Simulation summary

PBE+D3 run on potassium tetrasilicate (space group P6₃/m, No. 176) finished: formation energy = -2.69 eV per atom [lab value: K2Si4O9 (triclinic, P-1): formation enthalpy -4315.8 kJ/mol (298 K)]
RPBE run on rock-salt HfC (space group Fm-3m) finished: lattice constant a = 4.678 Å [lab value: a = 4.637 Å]
revPBE+D3 run on EuAuSb (space group P6₃/mmc, No. 194) finished: formation energy = -0.86 eV per atom
r2SCAN+D4 run on orthorhombic tungsten(IV) telluride (remark: without LO-TO splitting) finished: highest zone-center phonon frequency = 240 cm⁻¹
PBE+D3 run on gadolinium hexaboride (space group Pm-3m, No. 221) finished: elastic constant C33 = 484 GPa, elastic constant C44 = 53.7 GPa, elastic constant C66 = 53.7 GPa [lab value: C44 42 GPa (single crystal, 200 K, ultrasonic)]
BEEF-vdW run on chromium monoarsenide (space group Pnma, No. 62) (remark: in its own antiferromagnetic order) finished: net magnetic moment = 0.00 μB per atom [lab value: CrAs (zincblende, F-43m): saturation moment per atom 1.5 μB (film, 300 K, epitaxial on GaAs(001), field in plane, SQUID magnetometry)]
PBE0 run on A15 V₃Ir finished: lattice constant a = 4.730 Å [lab value: a = 4.788 Å (experimental value quoted from ICSD 104591)]
DFT-PBEsol run on CsDyZnTe₃ (space group Cmcm, No. 63) finished: volume = 34.9 Å³ per atom [lab value: volume 35.46 Å³/atom (153 K, diffraction)]